According to DFT-PBEsol, AuAg2Sn (P-6m2) has a Hill shear modulus of 11.92 GPa, a Hill-averaged Young's modulus of 34.36 GPa, an elastic constant C11 of 109.2 GPa, an elastic constant C12 of 92.02 GPa, an elastic constant C13 of 84.59 GPa and an elastic constant C33 of 150.8 GPa.

According to PET-OMAD-S (machine-learned potential), YAgO2 (P63/mmc) has a Hill shear modulus of 45.00 GPa, a Hill-averaged Young's modulus of 119.3 GPa, an elastic constant C11 of 179.5 GPa, an elastic constant C12 of 56.59 GPa, an elastic constant C13 of 78.19 GPa and an elastic constant C33 of 263.8 GPa.

According to MACE-MPA-0 (machine-learned potential), Ta2VN3 (P-62m) has a Hill shear modulus of 45.65 GPa, a Hill-averaged Young's modulus of 132.0 GPa, an elastic constant C11 of 434.5 GPa, an elastic constant C12 of 418.4 GPa, an elastic constant C13 of 315.3 GPa and an elastic constant C33 of 669.5 GPa.

At the DFT-PBEsol level, ordered Cd0.5Hg0.5S (R3m) shows a Hill shear modulus of 16.37 GPa, a Hill-averaged Young's modulus of 45.06 GPa, an elastic constant C11 of 89.17 GPa, an elastic constant C12 of 50.23 GPa, an elastic constant C13 of 43.89 GPa and an elastic constant C33 of 92.86 GPa.

At the PET-OMat-S (machine-learned potential) level, ordered Li2Se0.5S0.5 (R-3m) (periodic 1/1 multilayer) shows a Hill shear modulus of 27.43 GPa, a Hill-averaged Young's modulus of 66.29 GPa, a polycrystalline Poisson's ratio ν (Hill average) of 0.208, a longitudinal sound speed in the polycrystalline material of 5.685 km/s, a S-wave velocity of the polycrystalline material of 3.451 km/s and a Debye temperature ΘD from the average sound velocity of 444.4 K.

According to DFT-PBEsol, ordered Cd0.5Zn0.5S (P-4m2) has a Hill shear modulus of 24.07 GPa, a Hill-averaged Young's modulus of 64.80 GPa, an elastic constant C11 of 108.6 GPa, an elastic constant C12 of 38.57 GPa and an elastic constant C13 of 61.06 GPa.

At the PET-OMAD-S (machine-learned potential) level, AgAl3 (R-3m) shows a Hill shear modulus of 35.90 GPa, a Hill-averaged Young's modulus of 94.85 GPa, an elastic constant C11 of 129.2 GPa, an elastic constant C12 of 57.34 GPa, an elastic constant C13 of 72.67 GPa and an elastic constant C33 of 133.7 GPa.

According to DFT-PBEsol, antifluorite sodium sulfide (biaxially strained by -3% in the (110) plane) has a Hill shear modulus of 19.01 GPa, a Hill-averaged Young's modulus of 48.31 GPa, an E(ε) − E(0) of 8.734 meV/atom, a mean in-plane stress (negative in compression) of -1.994 GPa and a polycrystalline Poisson's ratio ν (Hill average) of 0.270.

At the PET-OMAD-S (machine-learned potential) level, zircon-type lutetium phosphate (pressure: 12 GPa) shows a Hill shear modulus of 92.87 GPa, a Hill-averaged Young's modulus of 245.1 GPa, an elastic constant C11 of 410.7 GPa, an elastic constant C12 of 141.5 GPa, an elastic constant C13 of 130.9 GPa and an elastic constant C33 of 408.4 GPa. Measurements on LuPO4 (I41/amd) at ambient pressure find a shear modulus of 73.3 GPa (Hill average of elastic constants measured by Brillouin scattering), a Young's modulus of 192.1 GPa (Hill average of elastic constants measured by Brillouin scattering), a C11 of 320 GPa (Brillouin scattering), a C12 of 36 GPa (Brillouin scattering), a C13 of 115 GPa (Brillouin scattering) and a C33 of 382 GPa (Brillouin scattering).

At the DFT-PBEsol level, zinc-blende ZnO (-3% uniaxial strain parallel to [111]) shows a Hill shear modulus of 37.63 GPa, a Hill-averaged Young's modulus of 104.3 GPa, an E(ε) − E(0) of 5.891 meV/atom, a uniaxial stress (+ tensile, − compressive) of -4.654 GPa and a polycrystalline Poisson's ratio ν (Hill average) of 0.386. Measurements on unstrained ZnO (P63mc) find a shear modulus of 44.2 GPa and a Young's modulus of 116 GPa (ceramic, 298 K, 1.8% porosity). Measurements on unstrained ZnO (wurtzite, P63mc) find a Poisson's ratio of 0.35 (single crystal, average computed from measured stiffnesses).

At the MACE-MPA-0 (machine-learned potential) level, InBNSb (R3m) shows a Hill shear modulus of 22.06 GPa, a Hill-averaged Young's modulus of 59.12 GPa, an elastic constant C11 of 88.77 GPa, an elastic constant C12 of 44.07 GPa, an elastic constant C13 of 41.95 GPa and an elastic constant C33 of 125.9 GPa.

According to PET-OMat-S (machine-learned potential), NiCuAl2 (P4/mmm) has a Hill shear modulus of 56.41 GPa, a Hill-averaged Young's modulus of 149.0 GPa, an elastic constant C11 of 248.3 GPa, an elastic constant C12 of 45.68 GPa, an elastic constant C13 of 123.7 GPa and an elastic constant C33 of 166.4 GPa.

At the PET-OMAD-S (machine-learned potential) level, TaV2B6 (R-3m) shows a Hill shear modulus of 214.1 GPa, a Hill-averaged Young's modulus of 505.1 GPa, a highest Γ-point phonon frequency of the simulation cell of 941.5 cm-1, a mixing enthalpy with respect to P6/mmm TaB2 and P6/mmm VB2 of 21.16 meV/atom, a polycrystalline Poisson's ratio ν (Hill average) of 0.179 and a longitudinal sound speed in the polycrystalline material of 8.366 km/s.

According to PET-OMAD-S (machine-learned potential), rock-salt scandium nitride has a Hill shear modulus of 162.2 GPa, a Hill-averaged Young's modulus of 379.6 GPa, an elastic constant C11 of 404.2 GPa, an elastic constant C12 of 85.39 GPa, an elastic constant C44 of 164.2 GPa and a highest Γ-point phonon frequency of the simulation cell of 546.4 cm-1.

At the PET-OMAD-S (machine-learned potential) level, zinc-blende gallium phosphide (F-43m) (pressure: 2 GPa) shows a Hill shear modulus of 45.48 GPa, a Hill-averaged Young's modulus of 116.3 GPa, an elastic constant C11 of 127.6 GPa, an elastic constant C12 of 67.23 GPa, an elastic constant C44 of 59.88 GPa and a polycrystalline Poisson's ratio ν (Hill average) of 0.278. Experimentally, GaP (F-43m) at ambient pressure has a shear modulus of 55.3 GPa (isotropic average of measured elastic constants), a Young's modulus of 142 GPa, a C12 of 62.03 GPa, a C44 of 71.43 GPa and a Poisson's ratio of 0.31 (single crystal). Experimentally, GaP (cubic ZnS structure, F-43m) at ambient pressure has a C11 of 141.2 GPa.

According to PET-OMAD-S (machine-learned potential), rock-salt niobium carbide (Fm-3m) (pressure: 4 GPa) has a Hill shear modulus of 141.0 GPa, a Hill-averaged Young's modulus of 363.0 GPa, an elastic constant C11 of 577.1 GPa, an elastic constant C12 of 137.8 GPa, an elastic constant C44 of 104.0 GPa and a polycrystalline Poisson's ratio ν (Hill average) of 0.287. Measurements on NbC (Fm-3m) at ambient pressure find a Young's modulus of 455 GPa (nanoindentation) and a Poisson's ratio of 0.227. Measurements on NbC (cubic, Fm-3m) at ambient pressure find a shear modulus of 200 GPa (293 K). Measurements on NbC (rock salt, Fm-3m) at ambient pressure find a C11 of 620 GPa (single crystal), a C12 of 200 GPa (single crystal) and a C44 of 150 GPa (single crystal).